DFT results

Task: estimate the rVV10 result for C₉H₃I₂NO₂S (C2/c).
Answer: compression modulus 12 GPa

Task: estimate the r2SCAN meta-GGA result for La₂AsBi (P4/mmm) (constrained to the Y₂AsBi lattice).
Answer: compression modulus 111 GPa

Q: What does MACE-MPA-0 (machine-learned potential) give for GaFeMnW (P4₂22)?
A: The compression modulus is 171 GPa.

Task: estimate the DFT (PBEsol) result for HfZrSi (I4/mmm).
Answer: compression modulus 136 GPa

Task: estimate the MACE-MPA-0 (machine-learned potential) result for MnFe3Co2Ni2 (Amm2).
Answer: compression modulus 135 GPa

Q: What does MACE-MPA-0 (machine-learned potential) give for W₅Mn₂ (C2/m)?
A: The compression modulus is 243 GPa.

Task: estimate the MACE-MPA-0 (machine-learned potential) result for In₈NiSc₂ (P4/mmm).
Answer: compression modulus 62 GPa

Q: What does PET-OMat-S (machine-learned potential) give for Al₃CoTi₄ (Cm)?
A: The compression modulus is 115 GPa.

Q: What does HSE06 hybrid DFT give for BiGaIr₂Nb₂ (I-42d)?
A: The compression modulus is 185 GPa.

When Li (Im-3m) is measured, the bulk modulus is 11.1 GPa (293 K).
Task: estimate the DFT-LDA result for hcp Li (P63/mmc).
Answer: compression modulus 16 GPa

Q: What does DFT (PBEsol) give for BiAgCa₂Se₄ (P2/m)?
A: The compression modulus is 58 GPa.

Q: What does MACE-MPA-0 (machine-learned potential) give for Al₄Cu₃Rh (P4/mmm)?
A: The compression modulus is 136 GPa.

Experiment gives ZrGeO4 (I41/a) a bulk modulus of 238 GPa.
Q: What does rigid-ion Morse (force field) give for ZrGeO₄ (Pmmm)?
A: The compression modulus is 270 GPa.

Task: estimate the PET-OMAD-S (machine-learned potential) result for Sn₂PdPt₃Y₂ (P3m1) (constrained to the Y₂Pt₃PdGa₂ lattice).
Answer: compression modulus 190 GPa

Q: What does r2SCAN meta-GGA give for Cs₂TeI₆ (Fm-3m)?
A: The compression modulus is 10 GPa.

Q: What does DFT (PBEsol) give for La2Rh3Zn (R-3m)?
A: The compression modulus is 127 GPa.

Task: estimate the DFT (PBEsol) result for Au2CoSn (P4/mmm).
Answer: compression modulus 127 GPa

Q: What does DFT (PBEsol) give for ordered Ba₀.₈Sr₀.₂O (I4/m)?
A: The compression modulus is 79 GPa.

Q: What does DFT (PBEsol) give for IrMgRbCl₆ (P312)?
A: The compression modulus is 20 GPa.

Task: estimate the MACE-MPA-0 (machine-learned potential) result for NbSn3S7Se (R3m).
Answer: compression modulus 38 GPa

As measured, Gd2O3 (Ia-3) has a bulk modulus of 134 GPa (powder, equation of state).
Task: estimate the MACE-MPA-0+D3(BJ) (machine-learned potential) result for Gd₂O₃ (P6₃/mmc).
Answer: compression modulus 123 GPa

Q: What does DFT (PBEsol) give for Ni₃V₄ (P6/mmm)?
A: The compression modulus is 228 GPa.

Q: What does PET-OMat-S (machine-learned potential) give for Au2Pb3 (P63/mmc)?
A: The compression modulus is 54 GPa.

Q: What does PET-MAD-S 1.6+D3(BJ) (machine-learned potential) give for InCd₂NaS₄ (I-42m)?
A: The compression modulus is 50 GPa.

Q: What does PET-OMAD-S (machine-learned potential) give for Pb₂InAl₂PtSr₃ (Amm2)?
A: The compression modulus is 46 GPa.

Task: estimate the MACE-MPA-0 (machine-learned potential) result for Mn₂WGe (P4/mmm).
Answer: compression modulus 152 GPa

Task: estimate the PET-MAD-S 1.6 (machine-learned potential) result for PbAgLa (P6₃mc).
Answer: compression modulus 60 GPa

Task: estimate the PET-OMat-S (machine-learned potential) result for Sn₄CuPd₅ (P4/mmm).
Answer: compression modulus 104 GPa

Task: estimate the PET-OMat-S (machine-learned potential) result for FeLaC₂ (Cc).
Answer: compression modulus 135 GPa

Q: What does PET-OMat-S (machine-learned potential) give for ZnPt₂CaGe (P4/nmm)?
A: The compression modulus is 102 GPa.

Task: estimate the DFT (PBEsol) result for AuPt₄Mn₅ (P4/mmm) (remark: not the ground state).
Answer: compression modulus 172 GPa

Q: What does r2SCAN meta-GGA give for PuGe₂ (P6/mmm) (remark: not the ground state; doubtful: the cell isn't fully relaxed)?
A: The compression modulus is 56 GPa.